First-principles data

Task: estimate the SevenNet-l3i5 (machine-learned potential) result for monoclinic Al4Fe2Be5 (C2/m, monoclinic) (-3.6% biaxial (001) strain at constant perpendicular cell length).
Answer: strain energy 31.78 meV/atom and mean in-plane normal stress in the tension-positive convention -14.51 GPa

Task: estimate the DFT-PBEsol result for monoclinic ordered Sn0.5Si0.5O2 (P2, monoclinic) (-1.5% axial strain in the [010] direction).
Answer: longest Si–X distance (X = first-shell neighbor) 1.648 Å and avg. transverse strain ε_T 0.300 %

Q: What does DFT (LDA) give for trigonal Al2NP (P3m1, trigonal) (+1% equibiaxial strain in (0001)) (remark: without LO-TO splitting)?
A: The highest phonon wavenumber at q = 0 (without LO–TO splitting) is 651 1/cm.

Task: estimate the DFT-PBE result for D022 VPd3 (I4/mmm) (on the lattice of TaPd3).
Answer: magnetization M 0.18 μ_B/atom

Q: What does rVV10 give for hexagonal BN (P6_3/mmc, hexagonal) (-1% equibiaxial strain in (0001)) (remark: doubtful)?
A: The directional harmonic mean hole mass ⟨1/m_h*⟩⁻¹ is 1.144 m_e.

Task: estimate the PET-OMat-S (machine-learned potential) result for rhombohedral ordered In0.5Ga0.5N (R3m, rhombohedral).
Answer: softest optical mode frequency at q = 0 (negative if unstable) 107.2 1/cm

Q: What does MACE-MPA-0 (machine-learned potential) give for rhombohedral SnFe3Ge (R3m, rhombohedral)?
A: The V/N is 15.0 A^3/atom.

Q: What does HSE06@PBE give for hexagonal YSeH (P-6m2, hexagonal) (+1.2% axial strain in the [11-20] direction)?
A: The computed minimum direct energy gap is 2.750 eV.

Q: What does DFT-r2SCAN give for T2-V5B2Si (+1.2% axial strain in the [100] direction)?
A: The c-axis length is 10.68 Å, the theoretical density is 5.654 g cm⁻³, the average distance from each atom to its closest neighbor is 2.178 Å, the shortest Si nearest-neighbour distance is 2.458 Å, the longest Si–X distance (X = first-shell neighbor) is 2.669 Å and the avg. transverse strain ε_T is -0.224 %.
In the lab, unstrained V5B2Si (T2, I4/mcm) shows a = 5.81, c = 10.79 Å (X-ray powder diffraction).

Q: What does DFT-PBEsol give for β-Si3N4 (-2.4% axial strain in the [1-100] direction)?
A: The CBM effective mass is 0.50 m_e.
As measured, Si3N4 (amorphous) has an electron mass of 0.5 m_e (film, approximate value).

Task: estimate the DFT-PBEsol result for monoclinic VTaS5 (P2/m, monoclinic) (P = 6 GPa).
Answer: longest V–X distance (X = first-shell neighbor) 2.602 Å and ΔV/V -12.60 %

Q: What does DFT-PBEsol give for tetragonal Li4NH (I4_1/a, tetragonal) (+2% biaxial (100) strain at constant perpendicular cell length) (remark: doubtful)?
A: The directional harmonic mean hole mass ⟨1/m_h*⟩⁻¹ is 2.477 m_e.

Q: What does MACE-MPA-0 (machine-learned potential) give for cubic NbRbF3 (Pm-3m, cubic)?
A: The longitudinal sound velocity v_l (polycrystalline) is 4.518 km s⁻¹, the polycrystalline transverse sound velocity is 1.840 km s⁻¹ and the θ_D^el is 237.2 K.

Q: What does DFT-PBE give for B1 PbSe (-1% equibiaxial strain in (111)) (remark: without LO-TO splitting)?
A: The highest phonon wavenumber at q = 0 (without LO–TO splitting) is 41 1/cm.
Experimentally, unstrained PbSe (Fm-3m) has a zone-centre TO phonon of 5.4 meV (far-infrared reflection).

Task: estimate the DFT-PBEsol result for HfSnO4 (R-3m) (at 15 GPa).
Answer: V/N 10.2 A^3/atom

Q: What does DFT (LDA) give for RuNi2Si6 (P-3m1)?
A: The electronic DOS in a window of about ±0.2 eV centered on the Fermi energy is 0.243 states/eV per atom.

Q: What does DFT-PBEsol give for fluorite-type SnO2?
A: The theoretical density is 7.593 g cm⁻³, the average distance from each atom to its closest neighbor is 2.204 Å, the a is 5.090 Å and the average distance from the Sn site to its 8 nearest neighbors is 2.204 Å.
Measurements on SnO2 (cassiterite (rutile type), P42/mnm) find a density of 6.8 g/cm³.

Q: What does DFT-PBEsol give for tetragonal PbCdTi2 (I4/mmm, tetragonal) (remark: doubtful: it includes the strain energy of another functional's geometry)?
A: The energy relative to the ordered Pmmm structure is -16.12 meV/atom.

Task: estimate the MACE-MPA-0+D3(BJ) (machine-learned potential) result for TiSO5 (Pnma).
Answer: V/N 14.0 A^3/atom
As measured, it has a volume of 12.95 Å³/atom (298 K, diffraction).

Task: estimate the DFT-PBE result for tetragonal Co4Nb9Ge (I4/mcm, tetragonal).
Answer: a 13.21 Å and c-axis length 5.062 Å
In experiments on Co4Nb9Ge (I4/mcm), a = 13.278, c = 5.042 Å (diffraction).

Task: estimate the DFT-PBEsol result for monoclinic ZrZnY2O6 (P2_1/c, monoclinic) (remark: doubtful).
Answer: directional harmonic mean hole mass ⟨1/m_h*⟩⁻¹ 1.195 m_e

Q: What does DFT-PBEsol give for In4SbAs3 (P-43m) (+3% biaxial strain in the (001) plane)?
A: The V/N is 30.3 A^3/atom.

Q: What does MACE-MPA-0 (machine-learned potential) give for tetragonal Sn3CdO4 (P4mm, tetragonal) (remark: doubtful: it includes the strain energy of another functional's geometry)?
A: The enthalpy of formation is -1.25 eV/atom.

Task: estimate the DFT-PBEsol result for Cs4MnNi3F12 (R-3m).
Answer: enthalpy of formation -2.21 eV/atom